Computed values

ordered Sc0.5In0.5N (space group R-3m), (0001) in-plane biaxial strain of -2% / WC / theoretical band gap: 1.63 eV
ZnMg2O3 (space group Pmmm), under 3 GPa / HSE06@PBE / theoretical band gap: 4.43 eV
Bi2Te2Se, 2D slab, biaxially strained in plane by +2.4% / r²SCAN+D3(BJ) / theoretical band gap: 0.94 eV
KCuO (space group C2/c), at 2.5 GPa / r²SCAN+D3(BJ) / theoretical band gap: 1.87 eV
ScIn3O6 (space group R3) / PBE / theoretical band gap: 1.99 eV
wurtzite cadmium monosulfide / GW (G₀W₀@PBE) / theoretical band gap: 2.19 eV [experiment: band gap 2.5 eV (298 K)]
Zr2PbSrO6 (space group I-42m) / PBEsol / theoretical band gap: 3.34 eV
ordered Mg0.25Zn0.75O (space group Amm2), -2.4% axial strain in the [010] direction / HSE06@PBE / theoretical band gap: 2.98 eV [experiment: Mg0.25Zn0.75O (alloy, P63mc): band gap 3.83 eV (film, optical absorption)]
yttrium orthoniobate (space group P-4m2) / GW (G₀W₀@PBE) / theoretical band gap: 2.87 eV [experiment: YNbO4 (monoclinic fergusonite, C2/c): band gap 4.56 eV (powder, 300 K, diffuse reflectance)]
Mo2WS6 (space group Cm), -0.75% axial strain in the [010] direction / HSE06@PBE / theoretical band gap: 1.31 eV
sodium metaphosphate (space group R3m) / GW (G₀W₀@PBEsol) / theoretical band gap: 5.82 eV
MoReSTe3 (space group P3m1), at 2 GPa / r²SCAN+rVV10 / theoretical band gap: 0.00 eV
PtTlCsCl3Br3 (space group R3m) / HSE06@PBE / theoretical band gap: 2.72 eV
VMoN2 (space group P63/mmc), +1.6% biaxial strain in the (0001) plane, other dimensions held / PBEsol / theoretical band gap: 0.00 eV
lead diphosphate (space group P21/c), (001) in-plane biaxial strain of +1.5% / PBE / theoretical band gap: 3.83 eV
anatase TiO2 (space group I41/amd) / PBEsol / theoretical band gap: 2.11 eV [experiment: band gap 3.2 eV (anatase)]
TiNa2O3 (space group C2/c), +0.5% axial strain in the [001] direction / r²SCAN0 / theoretical band gap: 6.11 eV
VTiSi4 (space group P2/c), -1% axial strain in the [100] direction / r2SCAN / theoretical band gap: 0.00 eV
NbPb2BiO6 (space group Pmm2) / r2SCAN / theoretical band gap: 1.73 eV
SiWO5 (space group Pm) / r2SCAN / theoretical band gap: 2.95 eV
AsPSeTe2 (space group R3m) / PBE+D2 / theoretical band gap: 0.29 eV
W3MoO12 (space group Amm2), -3% uniaxial strain along [100] / HSE06@PBE / theoretical band gap: 1.96 eV
Ge6SSe2Te3 (space group C2), (001) in-plane biaxial strain of -1% / HSE06@PBE (remark: doubtful: the step to a band edge, which was taken from another method's bands, may not hold here) / theoretical band gap: 0.47 eV
ordered Ba0.875Ca0.125HfO3 (space group Pm-3m) / HSE06@PBE / theoretical band gap: 5.32 eV